DFT results

[HSEsol] beta-magnesium hydride (space group Pa-3): volume = 9.0 Å³ per atom [measured: MgH2 (P42/mnm): volume 10.27 Å³/atom (diffraction)]
[r2SCAN+rVV10] Be4PoTe3 (space group P-43m): net moment = 0.00 μB per atom
[HSE06] BeGaNS (space group R3m), carriers: holes (remark: or more): hole mass in HSE06, in the heaviest direction = 50 mₑ
[r2SCAN] chalcopyrite-type BeSiP2: lattice thermal conductivity in its best direction at 300 K by the Boltzmann equation in r2SCAN = 131.02 W/(m K), rise in the lattice thermal conductivity in r2SCAN at 300 K with one isotope of each element = 1.8 %